Simulation summary

With DFT-r2SCAN, we obtain for RbC8 (space group Pmmm, orthorhombic) an atomic volume of 13 A^3/atom. With DFT-r2SCAN, we obtain for alpha-AgVO3 (space group C2/c) a D_calc of 4.76 g cm⁻³, an energy relative to competing phases of 5 meV per atom and a cohesive energy of 5.06 eV/atom. In experiments on AgVO3 (orthorhombic), the density is 5200 kg/m³. With DFT-r2SCAN, we obtain for Ba(N3)2 (space group R-3m) an atomic volume of 18 A^3/atom. Calculations on ThAsSe (space group P4/nmm, tetragonal) with r²SCAN+rVV10 yield a ħω_p (largest principal component) of 5.98 eV and an ωp,mid/ωp,min of 4.7. Calculations on LiYSe (space group R-3m, rhombohedral) with r²SCAN, from the optical spectrum yield a Drude plasma energy ħω_p of 1.43 eV. Calculations on AgPb2Br5 (space group C2/c, monoclinic) with r²SCAN+rVV10 yield an atomic volume of 29 A^3/atom. In the lab, it shows a volume of 29.22 Å³/atom (diffraction). Calculations on rutile-type SiO2 with DFT-r2SCAN yield an electronic dielectric constant of 3.26, a lowest zone-centre optical mode frequency of 232 cm^-1, a max. Gamma-point phonon frequency (incl. LO/TO splitting) of 1060 cm^-1 and a mean wavenumber of the polar vibrational modes of 513 cm^-1. Experimentally, SiO2 (α-quartz, P3121) has an electronic permittivity of 2.4. Calculations on TlAlO2 (space group Fd-3m, cubic) with DFT-HSE06 yield a calculated Eg (direct) of 3.69 eV and a D_calc of 6.80 g cm⁻³. With DFT-r2SCAN, we obtain for CsLuHg4 (space group P6/mmm) a D_calc of 9.91 g cm⁻³, an energy relative to competing phases of 52 meV per atom, a cohesive energy of 1.44 eV/atom and an electronic DOS g(EF) of 0.55 per eV per atom. With r²SCAN+D4, we obtain for rhombohedral CuI (space group R-3m, rhombohedral) an electron effective mass for density of states calculations of 0.25 m_e, a minimum interband spacing to the next-higher band over near-edge electron states of 1.24 eV, a minimum directional electron effective mass of 0.20 m_e, a largest principal value of the conduction-band effective mass tensor of 0.30 m_e, a splitting between the lowest and next conduction bands at the conduction band minimum of 1.34 eV and a hole density-of-states effective mass of 3.31 m_e. In experiments on CuI (F-43m), the electron mass is 0.33 m_e (weighted average over directions). Calculations on SrIrB (space group P-6m2, hexagonal) with DFT-r2SCAN yield a formation energy of -0.5 eV/atom. With DFT-r2SCAN, we obtain for K3GeClF6 (space group P63mc, hexagonal) a high-frequency dielectric constant ε∞ (r2SCAN) of 2.07. Calculations on HgTl3 (space group R-3m) with r²SCAN+rVV10, from the Fermi surface yield a mean plasma energy ħω_p of 8.19 eV. With DFT-HSE06, we obtain for ilmenite-type CaSnO3 an atomic volume of 13 A^3/atom. Experimentally, CaSnO3 (R-3) has a volume of 13.29 Å³/atom (diffraction). Calculations on ZrSiS (space group P4/nmm, tetragonal) with DFT-r2SCAN yield an unscreened plasma frequency ωp from the r²SCAN functional of 2.52 eV, an electrical resistivity of a square nanowire 8 nm wide at 300 K (r2SCAN) of 60.2 micro-ohm cm, a phonon-limited resistivity at 77 K from the Ziman formula (r2SCAN) of 1.42 micro-ohm cm, a phonon-limited (1/ρ)(dρ/dT) at T = 300 K from r2SCAN of 0.42 % per K, a Drude mean free time of electrons at 300 K from the r2SCAN functional of 39.8 fs and a ρ_max/ρ_min over crystal directions in r2SCAN of 7.42. Experiment gives ZrSiS (P4/nmm) a plasma energy of 3.17 eV (in the basal plane, 295 K, polarised reflectivity). Calculations on Li2CdSnTe4 (space group I-4) with r²SCAN+rVV10 yield a formation energy of -0.6 eV/atom. Calculations on K3AgO2 (space group Ibam) with DFT-r2SCAN yield an atomic volume of 20 A^3/atom. As measured, K3AgO2 (P212121) has a volume of 21.24 Å³/atom (diffraction). With DFT-r2SCAN, we obtain for La2YPd2 (space group P4/mbm) an atomic volume of 26 A^3/atom. Calculations on Li2AgAs (space group Cmcm, orthorhombic) with DFT-r2SCAN yield an electronic dielectric constant of 16.08. With DFT-r2SCAN, we obtain for Ag2TaVO6 (space group R3, rhombohedral) a high-frequency dielectric constant ε∞ (r2SCAN) of 6.89. With DFT-r2SCAN, we obtain for Zn2GaSbN4 (space group I-4, tetragonal) an atomic volume of 12 A^3/atom. Calculations on CoAlO3 (space group R3c, rhombohedral) with DFT-HSE06 yield a calculated Eg (direct) of 3.89 eV. Calculations on Ni2Si3 (space group P-3m1, trigonal) with DFT-r2SCAN yield a total magnetic moment per atom of 0.0 μ_B/atom. Calculations on Na2MgIn4 (space group I4/mmm) with DFT-PBEsol yield a phonon-limited resistivity along the most conductive direction at 300 K of 8.79 micro-ohm cm, a resistivity anisotropy ρ_max/ρ_min of 4.49, an electron-phonon resistivity at 77 K in the Ziman approximation of 2.56 micro-ohm cm, a temperature coefficient of the phonon-limited resistivity at 300 K of 0.34 % per K, a Drude relaxation time at 300 K of 10.2 fs and a ħω_p (PBEsol) of 6.36 eV.